{"compound": "Cd5ZnSe3Te3", "space_group": "Cm", "method": "Stillinger-Weber (force field)", "volume [Å³ per atom]": 30}
{"compound": "trigonal Al2Mg", "space_group": "P-3m1, #164", "method": "DFT-LDA", "volume [Å³ per atom]": 18}
{"compound": "trigonal HgZn3S2Te2", "space_group": "P3m1, #156", "method": "SevenNet-0 (machine-learned potential)", "volume [Å³ per atom]": 27}
{"compound": "chalcopyrite-type ZnGeP2", "method": "DFT (PBEsol)", "volume [Å³ per atom]": 20, "lab value": "volume 20.05 Å³/atom (diffraction)"}
{"compound": "Al7P3Sb3As", "space_group": "P1", "method": "PET-OMat-S (machine-learned potential)", "volume [Å³ per atom]": 25}
{"compound": "monoclinic AlInCu2O4", "space_group": "C2/m, #12", "method": "DFT (PBEsol)", "volume [Å³ per atom]": 12}
{"compound": "trigonal Ga3As2Sb", "space_group": "P3m1, #156", "method": "PET-OMAD-S (machine-learned potential)", "volume [Å³ per atom]": 25}
{"compound": "rhombohedral In3ScFe2S8", "space_group": "R-3m, #166", "method": "MACE-MPA-0 (machine-learned potential)", "volume [Å³ per atom]": 21}
{"compound": "corundum-type In2S3", "method": "DFT-LDA", "volume [Å³ per atom]": 22, "lab value": "volume 21.83 Å³/atom (diffraction)"}
{"compound": "tetragonal YFeAsS", "space_group": "P4/nmm, #129", "method": "DFT (PBE)", "volume [Å³ per atom]": 20}
{"compound": "triclinic Al4Ga2InScO12", "space_group": "P1, #1", "method": "DFT (PBEsol)", "volume [Å³ per atom]": 11}
{"compound": "rhombohedral SnPbSe2", "space_group": "R-3m, #166", "method": "PET-OMAD-S (machine-learned potential)", "volume [Å³ per atom]": 27}
{"compound": "trigonal GaAlIn2SSe3", "space_group": "P3m1, #156", "method": "r2SCAN+D3(BJ)", "volume [Å³ per atom]": 26}
{"compound": "monoclinic Nb2Ta3HfN6", "space_group": "Cm, #8", "method": "DFT (PBE)", "volume [Å³ per atom]": 11}
{"compound": "tetragonal Si2GeC", "space_group": "P-4m2, #115", "method": "AM05", "volume [Å³ per atom]": 15}
{"compound": "tetragonal NiCo2Fe", "space_group": "I-4m2, #119", "method": "EAM (force field)", "volume [Å³ per atom]": 11}
{"compound": "rhombohedral NiCaPI", "space_group": "R3m, #160", "method": "PBE+D3(BJ)", "volume [Å³ per atom]": 24}
{"compound": "rhombohedral BiSbTeSe2", "space_group": "R3m, #160", "method": "DFT-LDA", "volume [Å³ per atom]": 28}
{"compound": "monoclinic Al2Ga3PAs4", "space_group": "Cm, #8", "method": "DFT (PBEsol)", "volume [Å³ per atom]": 23}
{"compound": "tetragonal Pb2Pd", "space_group": "I4/mcm, #140", "method": "MACE-MPA-0 (machine-learned potential)", "volume [Å³ per atom]": 24, "lab value": "volume 22.95 Å³/atom (diffraction)"}
{"compound": "monoclinic NbTa5", "space_group": "P2/m, #10", "method": "DFT (PBEsol)", "volume [Å³ per atom]": 18}
{"compound": "HfTiO4", "space_group": "P21", "method": "MACE-MPA-0 (machine-learned potential)", "volume [Å³ per atom]": 11}
{"compound": "L10 PtPd", "method": "DFT (PBEsol)", "volume [Å³ per atom]": 15}
{"compound": "CoNi2Cu", "space_group": "P4mm", "method": "EAM (force field)", "volume [Å³ per atom]": 11}